Crystal & Symmetry & Case & Theory & Remark & Result & experiment \\
\hline
Al$_5$Ru$_3$ & P2/m & - & DFT (r2SCAN) & - & resistivity at 300 K 37.6 μΩ cm & - \\
Pt$_6$SiGe$_3$ & C2/m & - & r2SCAN-L & - & density of states within about 0.4 eV of the Fermi level 0.355 states/eV per atom & - \\
Al$_2$Fe$_7$ & P$\bar{3}$m1 & +1.2% biaxial strain parallel to (0001) & r2SCAN+rVV10 & - & density of states within about 0.2 eV of the Fermi level 0.499 states/eV per atom; spin polarisation near the Fermi level -40.49 %; largest spin moment on one atom 2.636 μB & - \\
GaIn$_3$P$_4$ & Pm & - & DFT (PBEsol) & - & calculated band gap 0.63 eV & In0.75Ga0.25P (P63mc): band gap = 1.6 eV (nanostructure, 10 K, photoluminescence assigned to band-to-band emission) \\
chalcopyrite zinc germanium arsenide & - & +3.6% (001) biaxial strain, out-of-plane dimension fixed & Hartree-Fock & - & energy relative to the unstrained cell 30.61 meV/atom; mean in-plane stress, positive in tension 5.302 GPa & - \\
PtTi$_3$ & Pm$\bar{3}$n & shear strain of +3% between the [001] and [110] directions & DFT (PBEsol) & - & density of states within about 0.2 eV of the Fermi level 1.206 states/eV per atom; energy relative to the unstrained cell 2.301 meV/atom; shear stress 1.702 GPa & - \\
Zr$_2$HfGeO$_8$ & C2/m & - & DFT (r2SCAN) & - & elastic Debye temperature 593.9 K & - \\
Mo$_2$SiGe & Cmmm & lattice fixed to that of Ti$_2$SiGe & WC & - & density of states within about 0.2 eV of the Fermi level 0.955 states/eV per atom; mean Fermi velocity 4.309 10⁵ m/s & - \\
Zr$_2$N$_2$Se & P$\bar{3}$m1 & - & vdW-DF2 & - & volume 16.6 Å³ per atom & - \\
Zn$_2$IBr$_3$ & P$\bar{4}$m2 & - & DFT (PBEsol) & - & density of states within about 0.2 eV of the Fermi level 0.180 states/eV per atom & - \\
B$_3$NP$_2$ & Imm2 & uniaxially strained by +3.6% along [001], zero transverse strain & DFT (r2SCAN) & - & energy relative to the unstrained cell 16.38 meV/atom; uniaxial stress, positive in tension 15.26 GPa & - \\
AgCu$_3$Cl$_4$ & I$\bar{4}$2m & - & TASK & - & calculated band gap 1.53 eV & - \\
CuK$_5$O$_4$ & C2/m & - & DFT (r2SCAN) & - & lowest optical phonon at the zone centre (negative if imaginary) -35.90 cm⁻¹; mean electronic relative permittivity 3.389; long-wavelength refractive index (mean over directions) 1.841 & - \\
Nb$_2$Cu$_3$O$_8$ & P$\bar{1}$ & - & vdW-DF-cx & not the ground state & density of states within about 0.4 eV of the Fermi level 0.533 states/eV per atom; largest spin moment on one atom 0.001 μB & ordered moment = 0.89 μB (triclinic, polar helicoidal magnetic phase, powder, for Cu, 1.6 K) \\
Sn$_2$NiCo & P$\bar{3}$m1 & - & DFT (r2SCAN) & - & density 8.750 g/cm³; mean distance to the nearest neighbour 2.569 Å; lattice constant a 3.897 Å; lattice constant c 5.124 Å; mean distance from the Ni site to its 8 nearest neighbours 2.591 Å & - \\
ZrLiNaSe$_3$ & C2/m & -0.8% biaxial strain parallel to (001) & DFT (r2SCAN) & - & volume 22.2 Å³ per atom & - \\
FeNbHf & Imma & - & DFT (r2SCAN) & - & volume 16.6 Å³ per atom & - \\
orthorhombic tungsten diphosphide & - & - & DFT (PBEsol) & - & density of states within about 0.2 eV of the Fermi level 0.181 states/eV per atom & - \\
η-Sn$_4$Au & Ccce & uniaxial strain ε = -0.8% along [001] & rMS-RPBEl & - & calculated band gap 0.00 eV & - \\
Bi4 Cl4 O1 S1 Se2 & Cm & ε_[001] = +4.5%, uniaxial & r2SCAN+D3(BJ)+SOC & - & calculated smallest direct gap 1.265 eV & - \\
scandium(III) selenide (Sc$_2$Se$_3$) & Pnma & +4.5% (001) biaxial strain, out-of-plane dimension fixed & DFT (PBEsol) & - & lowest optical phonon at the zone centre (negative if imaginary) 48.60 cm⁻¹ & - \\
AlAuTe$_2$ & I$\bar{4}$2d & - & SevenNet-l3i5 (machine-learned potential) & - & volume 31.4 Å³ per atom & - \\
MgCd$_3$Se$_4$ & I$\bar{4}$2m & - & hybrid DFT (HSE06) & - & lowest optical phonon at the zone centre (negative if imaginary) 51.15 cm⁻¹ & - \\
MgIn2Se4 & I-42m & -0.8% biaxial strain in the (110) plane & WC & - & lowest optical phonon at the zone centre (negative if imaginary) 62.36 cm⁻¹ & - \\